Calculated properties

| Compound | Space group | System | Method | Result | experimental value |
|---|---|---|---|---|---|
| cadmium iron iodide (CdFe2I8) | C2/m, no. 12 | - | HSE | theoretical min. direct gap 2.10 eV; theoretical fundamental gap including spin–orbit effects 1.93 eV | - |
| ZrRhIrIn intermetallic | F-43m, no. 216 | 193Ir nuclear gamma resonance (NGR) spectrum | r²SCAN | δ(Ir) relative to metallic Ir 0.21 mm/s; Ir quadrupole splitting 0.00 mm/s | - |
| cerium silver sulfide (CeAg2S3) | Cmmm, no. 65 | - | r²SCAN | normalized first moment of the occupied S 3p projected density of states about the VBM -3.30 eV | - |
| lanthanum niobium nitride (La2Nb2N5) | C2/m, no. 12 | - | r²SCAN | magnitude of CQ(Nb) 99.7 MHz; highest nuclear quadrupole resonance frequency of niobium 16.4 MHz | - |
| thallium plutonium fluoride (TlPu3F10) | C2/m, no. 12 | - | r²SCAN | ρ 8.38 g/cm^3 | - |
| copper magnesium cobalt oxide (Cu3MgCo4O12) | Im-3, no. 204 | - | r2SCAN+U | volume per atom 9 Å³/atom | - |
| C3H10NO3P | P21, no. 4 | - | r2SCAN+rVV10 | ΔEf -0.7 eV atom⁻¹ | - |
| NdCuGa3 intermetallic | I4mm, no. 107 | - | r²SCAN | g(EF) 0.26 per eV per atom | - |
| Cs2CaYbBi2 | P-4m2 | - | r2SCAN+rVV10 | magnitude of CQ(Ca) 1.58 MHz; highest nuclear quadrupole resonance frequency of calcium 0.339 MHz; main component Vzz of the EFG tensor at Bi 9.21 ×10²¹ V/m²; ηQ(Bi) 0.02; magnitude of CQ(Bi) 94.0 MHz; highest nuclear quadrupole resonance frequency of bismuth 15.7 MHz | - |
| Sc6P3SeS2 | C2/m, no. 12 | - | r²SCAN | main component Vzz of the EFG tensor at Se 0.64 ×10²¹ V/m²; ηQ(Se) 0.80; main component Vzz of the EFG tensor at S 0.14 ×10²¹ V/m²; ηQ(S) 0.96; magnitude of CQ(S) 0.234 MHz; highest nuclear quadrupole resonance frequency of sulfur 0.134 MHz | - |
| perovskite YbCoO3 | - | - | r2SCAN+U | minimum cobalt–oxygen bond distance d_min 1.91 Å; minimum ytterbium–oxygen bond distance d_min 2.19 Å | - |
| TaNb2C3 | C2/m | - | r²SCAN | shear modulus G 220 GPa; Young's modulus (Y) 538 GPa; ν 0.22; ρ 9.95 g/cm^3; bulk modulus (K) 321 GPa; universal anisotropy factor AU 0.23 | - |
| CuAs2O6 | C2/c | - | r2SCAN+U | ΔEf -1.2 eV atom⁻¹ | - |
| Sr2GeSe4 | P21/m | - | r2SCAN+rVV10 | volume per atom 28 Å³/atom | Sr2GeSe4 (Ama2): volume = 28.70 Å³/atom (diffraction) |
| BaAl4As2O12 | I4/m | - | r²SCAN | electron occupation of the 5p subshell per barium atom 5.9; normalized first moment of the occupied Ba 5p projected density of states about the VBM -10.54 eV; electron occupation of the 3p subshell per aluminum atom 0.7; normalized first moment of the occupied Al 3p projected density of states about the VBM -4.03 eV; electron occupation of the 4s subshell per arsenic atom 0.7; normalized first moment of the occupied As 4s projected density of states about the VBM -9.46 eV | - |
| Pd2Pt3In2 intermetallic | C2/m, no. 12 | - | r²SCAN | bulk modulus B 178 GPa | - |